First-principles data

We ran DFT (LDA) on HfZrMo<sub>2</sub>N<sub>4</sub> (space group #156) (remark: doubtful: it includes the strain energy of another functional's geometry) and found that its formation energy is -1.24 eV/atom. We ran DFT-PBEsol on Mg2Fe2Ge2N (space group C2/m) and found that its volume is 14.1 Å³/atom. When Sc2Sb2Se3Te3 (space group Pm) (at 4 GPa) is calculated with HSEsol, the calculated smallest direct gap is 0.594 eV. We ran DFT-PBEsol on Mo<sub>5</sub>Ge<sub>3</sub> (space group #140) (shear strain of +2.25% between the [100] and [001] directions) and found that its density of states within about 0.4 eV of the Fermi level is 0.673 states/eV per atom, its energy relative to the unstrained cell is 2.167 meV/atom and its shear stress is 2.109 GPa. When Rh<sub>3</sub>NiGa<sub>2</sub> (space group #164) (-1% [1-100] uniaxial strain) is calculated with DFT-PBEsol, the magnetic moment is 0.15 μB/atom. We ran r2SCAN+rVV10 on ordered SnSe<sub>0.5</sub>Te<sub>0.5</sub> (space group #8) (-0.5% [100] uniaxial strain) and found that its longest distance from Te to its first shell of neighbours is 3.386 Å and its mean transverse strain is 0.076 %. When quadruple perovskite YV<sub>4</sub>Cu<sub>3</sub>O<sub>12</sub> is calculated with mTASK, the density of states within about 0.4 eV of the Fermi level is 0.330 states/eV per atom, the spin polarisation near the Fermi level is 98.76 % and the largest spin moment on one atom is 1.293 μB. When Pt2Ni3Al5 (space group C2/m) (+3% biaxial strain in the (001) plane) is calculated with MGGAC, the density of states within about 0.2 eV of the Fermi level is 0.375 states/eV per atom. We ran LAK on Mg<sub>3</sub>V<sub>2</sub>S<sub>8</sub> (space group #166) (remark: doubtful: it includes the strain energy of another functional's geometry) and found that its formation energy is -0.98 eV/atom. When TiNBr (space group R-3m) (on the lattice of ZrNBr) is calculated with MACE-MPA-0+D3(BJ) (machine-learned potential), the shear modulus (Hill average) is 13.67 GPa, the Young's modulus (Hill average) is 33.19 GPa, the elastic constant C11 is 71.03 GPa, the elastic constant C12 is 33.73 GPa, the elastic constant C33 is 13.49 GPa and the elastic constant C44 is 10.85 GPa. When FeSi-type chromium monosilicide (biaxially strained by +3% in the (110) plane, cell otherwise fixed) is calculated with vdW-DF, the calculated band gap is 0.00 eV. In the lab, unstrained CrSi (P213) shows a band gap of 0 eV (metallic, no gap). We ran DFT-r2SCAN on ZrRuSi (space group P-62m) (+2.4% shear strain between [1-100] and [0001]) and found that its density of states within about 0.2 eV of the Fermi level is 0.428 states/eV per atom, its energy relative to the unstrained cell is 3.632 meV/atom and its shear stress is 3.054 GPa. When Fe4CoNi15 (space group P4/mmm) is calculated with HISS, the calculated band gap is 0.00 eV. When RuPt3Al4 (space group P4/mmm) is calculated with optPBE-vdW, the volume is 14.5 Å³/atom. We ran SevenNet-l3i5 (machine-learned potential) on Mn<sub>4</sub>Pt<sub>2</sub>CuAu (space group #21) and found that its bulk modulus is 93 GPa. When D03 Cu<sub>3</sub>Al (+0.5% [111] uniaxial strain) is calculated with DFT-HSE06, the density of states within about 0.2 eV of the Fermi level is 0.211 states/eV per atom and the mean Fermi velocity is 14.91 10⁵ m/s. We ran DFT-HSE06 on WMoSi<sub>4</sub>C<sub>6</sub> (space group #156) and found that its density of states within about 0.4 eV of the Fermi level is 0.207 states/eV per atom. We ran BEEF-vdW on MgCd<sub>3</sub>S<sub>3</sub>Se (space group #47) (+1.5% (100) biaxial strain) and found that its density of states within about 0.2 eV of the Fermi level is 0.058 states/eV per atom, its energy relative to the unstrained cell is 3.142 meV/atom and its mean in-plane stress, positive in tension is 1.765 GPa. When Sr<sub>2</sub>SnO<sub>4</sub> (distrontium stannate) (space group #138) (+1% [001] uniaxial strain) is calculated with vdW-DF3-opt2, the calculated band gap is 2.91 eV. Experiment gives unstrained Sr2SnO4 (Cmce) an optical gap of 4.6 eV (roughly, at an unstated temperature, by optical absorption). We ran PET-OMat-S (machine-learned potential) on TiFeB<sub>2</sub> (space group #14) and found that its lowest optical phonon at the zone centre (negative if imaginary) is 157.4 cm⁻¹. When RbICl<sub>6</sub> (space group #166) is calculated with DFT-HSE06, the onset of strong absorption (10 per μm) is 2.602 eV, the reflectance at 589 nm is 20.01 %, the refractive index at 589 nm is 2.619, the extinction coefficient at 589 nm is 0.000, the refractive index at 193 nm is 0.093 and the extinction coefficient at 193 nm is 0.833. We ran DFT-HSE06 on ZrVS<sub>2</sub>Se<sub>2</sub> (space group #187) and found that its density of states within about 0.2 eV of the Fermi level is 0.149 states/eV per atom, its spin polarisation near the Fermi level is 55.57 % and its largest spin moment on one atom is 1.427 μB. We ran HSE12s on GdVO<sub>4</sub> (gadolinium orthovanadate) (space group #125) and found that its magnetic moment is 1.17 μB/atom. We ran DFT-HSE06 on V<sub>3</sub>HgN<sub>2</sub> (space group #194) and found that its calculated band gap is 0.00 eV. When L12-ordered CoPt<sub>3</sub> (-1.5% [110] uniaxial strain) is calculated with DFT-r2SCAN, the density of states within about 0.2 eV of the Fermi level is 0.771 states/eV per atom, the mean Fermi velocity is 4.225 10⁵ m/s, the spin polarisation near the Fermi level is -12.32 %, the largest spin moment on one atom is 2.272 μB, the energy relative to the unstrained cell is -64.06 meV/atom and the uniaxial stress, positive in tension is -4.832 GPa. As measured, unstrained CoPt3 (L1_2 ordered, Pm-3m) has an ordered moment of 1.64 μB (for Co, bulk, chemically ordered, polarized neutron scattering). We ran BEEF-vdW on NpAsTe (space group P4/nmm) (+2% uniaxial strain along [001]) and found that its volume is 26.4 Å³/atom. We ran SevenNet-0 (machine-learned potential) on Sn<sub>2</sub>GeS<sub>3</sub> (space group #15) and found that its lowest optical phonon at the zone centre (negative if imaginary) is -110.3 cm⁻¹. When Cu2SiSe4 (space group I-42m) (+1.6% biaxial strain in the (110) plane) is calculated with DFT-r2SCAN, the strain normal to the (110) plane is -1.713 %. We ran DFT-PBEsol on GaB3NP3 (space group Pm) and found that its volume is 11.8 Å³/atom. We ran OFR2 on Li<sub>2</sub>Al (space group #71) and found that its density of states within about 0.4 eV of the Fermi level is 0.275 states/eV per atom. We ran DFT-PBEsol on V3In (space group P63/mmc) (remark: doubtful: the average over energy may be far from the value at the Fermi level itself, and can even change the other way) and found that its density of states within about 0.2 eV of the Fermi level is 1.531 states/eV per atom. We ran GW (G0W0@PBE) on In<sub>2</sub>Zn<sub>2</sub>O<sub>5</sub> (space group #164) (fixed Sc<sub>2</sub>Zn<sub>2</sub>O<sub>5</sub> cell) and found that its calculated band gap is 2.15 eV. Measurements on In2Zn2O5 (phase not stated) find a band gap of 2.9 eV (3.6e+20 carriers per cm³).